Crystal, Symmetry, Case, Method, Remark, Result, lab value
MnNa₂F₆, P3̄1m, FM state, DFT-PBEsol, -, mean atomic volume 12.5 Å³/atom, -
Co₅V₄Sb₅, I4̄, (100)-plane biaxial strain: +2%, DFT-PBEsol, doubtful, m_h* (harmonic average over directions) 2.651 m0, -
Ta₃Sc, Fm3̄m, -, sX-LDA, -, mean atomic volume 18.1 Å³/atom, -
Pd₂Pt₂Co, I4/mmm, -, DFT-r2SCAN, -, a-axis lattice constant 2.722 Å; lattice constant c 19.45 Å; calculated density 15.25 g/cm³; average nearest-neighbour interatomic distance 2.665 Å, -
MoMnF₆, P6₃/mmc, -, PET-OMat-S (machine-learned potential), without LO-TO splitting, highest Γ-point phonon frequency 681 1/cm, -
ordered Cs₁.₅Rb₀.₂₅K₀.₂₅CuP, Cm, -, DFT-r2SCAN, -, m_h* (harmonic average over directions) 1.158 m0, -
VAuO₂, R3̄m, pressurized to 15 GPa, PET-MAD-S 1.6 (machine-learned potential), -, mean atomic volume 10.8 Å³/atom, -
SnLa₄Te₄, C2/m, -, DFT-PBEsol, -, calculated electronic band gap 0.00 eV, -
Ti₂Hf₅N₃, R3̄m, -, PET-OMat-S (machine-learned potential), -, mean atomic volume 15.4 Å³/atom, -
TlAlAu₂Ti₂, P4̄m2, -, DFT (LDA), -, m_h* (harmonic average over directions) 0.915 m0; G_H 49.51 GPa; E_VRH 132.1 GPa; elastic stiffness coefficient c11 208.8 GPa; elastic stiffness coefficient c12 82.11 GPa, -
alpha-CsPbI3, Pm-3m, -, DFT-r2SCAN, -, mean atomic volume 51.2 Å³/atom, "CsPbI3 (Pnma): volume 44.39 Å³/atom (293 K, diffraction)"
AlZnAgPd, P4/nmm, -, HSEsol, -, calculated electronic band gap 0.00 eV, -
Fe₅Si₇, I4mm, (001)-plane biaxial strain: -3%, DFT-PBEsol, -, strain along the (001) plane normal 3.667 %, -
Ni₅Pd₄PtFe₂, Pm, (001)-plane biaxial strain: +1.5%, DFT-PBEsol, -, density of electronic states g(E) within roughly 0.4 eV on either side of the Fermi level 1.068 states/eV per atom; electron spin polarization in an energy window around E_F -49.84 %; maximum site-projected spin moment 3.053 μB; strain energy per atom 5.577 meV per atom; average in-plane stress (tensile positive) 4.741 GPa, -
SbSO, I4/mmm, at 2 GPa, DFT-r2SCAN, -, a-axis lattice constant 3.796 Å; lattice constant c 14.13 Å; calculated density 5.541 g/cm³; average nearest-neighbour interatomic distance 2.187 Å; shortest center-to-vertex distance in the Sb coordination polyhedron 2.262 Å; largest Sb–ligand distance in the first coordination shell 2.262 Å, -
B₂NP, -, isolated sheet, GFN1-xTB (tight binding), -, frequency of the lowest Γ-point optical mode (negative values denote imaginary frequencies) 175.6 1/cm, -